Simulation summary

- monoclinic In2Ga2S3Se (Cm, #8), +1% (100) biaxial strain: rVV10 strain energy per atom 1.419 meV per atom, average in-plane normal stress (+ tensile, − compressive) 0.867 GPa
- gamma-TiCu (P4/nmm), +3% biaxial strain in the (110) plane, other dimensions held: LDA average DOS within approximately ±0.2 eV of the Fermi level 0.656 states/eV per atom, ⟨vF⟩ 3.679 10⁵ m/s
- rhombohedral LiHgN (R3m, #160): PET-OMat-S (machine-learned potential) bulk modulus B 35 GPa
- orthorhombic Ta2NbGe6 (C222, #21): r2SCAN+rVV10 formation enthalpy -0.27 eV/atom
- rhombohedral Sc3InYN5 (R3m, #160): PET-OMAD-S (machine-learned potential) isotropic shear modulus μ (Hill approximation) 122.8 GPa, E_VRH 301.5 GPa, single-crystal elastic constant C11 364.7 GPa, single-crystal elastic constant C12 102.9 GPa, single-crystal elastic constant C13 90.48 GPa, single-crystal elastic constant C33 362.1 GPa
- orthorhombic Sc3VO4Br4 (Fmm2, #42), pressurized to 3 GPa: HSE06+D3(BJ) (remark: without LO-TO splitting) ω_max(Γ) 702 cm-1
- Au3Al (P4/mmm): PET-MAD-S 1.6 (machine-learned potential) (remark: without LO-TO splitting) ω_max(Γ) 153 cm-1
- tetragonal zinc aluminum selenide (ZnAl2Se4) (I-42m, #121): LC-ωPBE calculated lowest direct bandgap 7.788 eV; vs measured: ZnAl2Se4 (I-4): band gap 3.52 eV (13 K, optical energy gap)
- monoclinic YAgGe2S4 (P2/m, #10): PBEsol calculated lowest direct bandgap 0.666 eV
- triclinic CsVOBrCl3 (P1, #1), +2% biaxial strain parallel to (100), zero out-of-plane strain: PBEsol calculated lowest direct bandgap 0.949 eV
- orthorhombic Sr2Au2AsPO8 (Amm2, #38): PBEsol cell volume per atom 14.6 Å^3/atom
- Cd2SSe (P63mc): r²SCAN cell volume per atom 27.1 Å^3/atom